[PBEsol] ordered Sn0.25Ge0.625Si0.125 (space group P3m1), under +1.12% shear between [11-20] and [1-100]: mean NN distance = 2.516 Å, minimum distance from Si to its nearest neighbors = 2.491 Å, maximum first-shell Si–neighbour separation r_max = 2.590 Å
[PBE] cubic CsPbF3, -1.5% isotropic strain within the (001) plane: atomic volume = 23.0 Å3/atom [experimental value: unstrained CsPbF3 (Pm-3m): volume = 21.77 Å³/atom (diffraction)]
[MACE-MPA-0 (machine-learned potential)] YAl3O6 (space group R3) (remark: without LO-TO splitting): top zone-centre optical mode = 735 cm^-1
[MACE-MPA-0 (machine-learned potential)] Al2SnO5 (space group Cmcm): bulk modulus K = 174 GPa